First-principles data

rhombohedral lead tin sulfide PbSnS3 (R3m) / PBE / cell volume per atom: 28.2 Å³/atom
vanadium rhenium sulfide VReS4, 2D form, +1% biaxial strain in its plane / HSE06 / IP: 6.04 eV
trigonal TiSiC2 (P3m1), P3m1 order with 12% unlike pairs / rev-vdW-DF2 (remark: doubtful: it includes the strain energy of another functional's geometry) / formation energy: -0.20 eV/atom
monoclinic yttrium hafnium titanium oxide Y2HfTiO7 (Cm), at 2.5 GPa / r²SCAN0 / calculated E_g (direct): 5.452 eV
rhombohedral yttrium lutetium scandium oxide YLu2ScO6 (R3), +0.5% biaxial strain in the (11-20) plane / r²SCAN (remark: doubtful) / m_h* (harmonic average over directions): 1.256 m0
WC-type NbN (P-6m2), +1.2% biaxial strain in the (10-10) plane / PET-OMat-S (machine-learned potential) / cell volume per atom: 11.3 Å³/atom [experimental value: unstrained NbN (P-6m2): volume 10.44 Å³/atom (diffraction)]
monoclinic InGa3P3As (Cm) / LDA / cell volume per atom: 21.6 Å³/atom
orthorhombic GeSe / rVV10 / bulk modulus K: 28 GPa [experimental value: bulk modulus 37.9 GPa]
triclinic V4HCl (P-1) / PBEsol / mean density of states in a window of roughly ±0.2 eV centred on E_F: 0.726 states/eV per atom
monoclinic AlB5N4Sb2 (Cm) / PET-OMAD-S (machine-learned potential) / lowest optical phonon frequency at Γ (imaginary shown as negative): 59.97 cm⁻¹
PdNiAg2 (Pmmm), -0.8% biaxial strain in the (010) plane / RPBE (remark: doubtful) / mean density of states in a window of roughly ±0.2 eV centred on E_F: 0.965 states/eV per atom / spin polarisation near the Fermi level: -57.97 %
hexagonal Be (P6_3/mmc) / LDA / calculated energy gap: 0.00 eV [experimental value: band gap 0 eV (a metal, no gap)]
trigonal hafnium sulfide HfS2 (P-3m1), on the lattice of HfSe2 / PBE+D3(BJ) / bulk modulus K: 18 GPa [experimental value: unstrained HfS2 (P-3m1): bulk modulus 31.9 GPa]
hexagonal Ru-Pt compound Ru5Pt3 (P-6m2), +1.6% biaxial strain in the (0001) plane / PBEsol+SOC / mean density of states in a window of roughly ±0.2 eV centred on E_F: 1.144 states/eV per atom
orthorhombic cadmium zinc telluride CdZn2Te3 (C222_1), +2.25% biaxial strain in the (100) plane, other dimensions held / HSE06@PBE / calculated E_g (direct): 1.514 eV
hexagonal AlB7As8 (P-6m2) / HSE06@PBE / calculated E_g (direct): 1.001 eV
SnSrTi2O6 (Fm-3m) / PBEsol / formation energy: -2.79 eV/atom
cubic AsTe (Fm-3m), +0.8% uniaxial strain along [111] / PBE+D3 / strain energy per atom: 0.096 meV per atom / uniaxial stress (+ tensile, − compressive): 0.280 GPa
hexagonal Sc2O2S (P6_3/mmc), +1.5% uniaxial strain along [1-100] / PBEsol (remark: without LO-TO splitting) / highest phonon wavenumber at q = 0 (without LO–TO splitting): 609 cm⁻¹
hexagonal sodium strontium tin oxide Na2SrSnO4 (P-6m2), -1.6% uniaxial strain along [0001] / PBE (remark: doubtful: the gap is so narrow that the bands may be inverted) / m_h* (harmonic average over directions): 2.988 m0
SnO2 (C2/m) / LDA / cell volume per atom: 14.0 Å³/atom [experimental value: SnO2 (P42/mnm): volume 11.92 Å³/atom (diffraction)]
cubic titanium aluminum nitride Ti3AlN (Pm-3m), +3% uniaxial strain along [110], other dimensions held / PBEsol / uniaxial stress (+ tensile, − compressive): 6.018 GPa
Sb4SeTe5 (P1), -0.5% biaxial strain in the (010) plane / HSE06 / calculated energy gap: 0.33 eV
C, 2D form / PBEsol (remark: doubtful) / E_vac − E_F: 4.31 eV